Simulation summary

- VNiCu (space group No. 44), +3% [001] uniaxial strain: vdW-DF-cx DOS at the Fermi level 0.677 states/eV per atom, mean magnitude of the group velocity on the Fermi surface 3.403 10⁵ m/s
- IrPd3 (space group No. 187): PBE DOS at the Fermi level 1.775 states/eV per atom
- SiTi (space group No. 225), -0.5% biaxial strain parallel to (001): PBEsol DOS at the Fermi level 0.283 states/eV per atom, mean magnitude of the group velocity on the Fermi surface 3.187 10⁵ m/s, avg. in-plane stress (+ = tension) -1.574 GPa
- HgPb2Sn (space group No. 8): vdW-DF2 DOS at the Fermi level 0.488 states/eV per atom, mean magnitude of the group velocity on the Fermi surface 10.42 10⁵ m/s
- MnTe (space group P63/mmc): revPBE (remark: doubtful: it relaxed to a cell whose proportions differ from the given one's by over 8%) DOS at the Fermi level 0.557 states/eV per atom, mean magnitude of the group velocity on the Fermi surface 4.830 10⁵ m/s, spin polarization around the Fermi energy 25.08 %, largest local magnetic moment (spin contribution) 3.947 Bohr magnetons; vs experiment: MnTe (hexagonal NiAs type, P63/mmc): ordered moment 4.8 μB (for Mn, neutron diffraction)
- Sr2IrNiO6 (space group No. 87), under 4 GPa: optB88-vdW DOS at the Fermi level 0.261 states/eV per atom, spin polarization around the Fermi energy 31.64 %, largest local magnetic moment (spin contribution) 1.635 Bohr magnetons
- MnCoSb4 (space group P2/m): PBEsol DOS at the Fermi level 0.436 states/eV per atom, spin polarization around the Fermi energy -33.66 %, largest local magnetic moment (spin contribution) 2.091 Bohr magnetons
- CdCuSn2O6 (space group No. 146): r2SCAN+rVV10 DOS at the Fermi level 0.368 states/eV per atom, spin polarization around the Fermi energy -100 %, largest local magnetic moment (spin contribution) 0.663 Bohr magnetons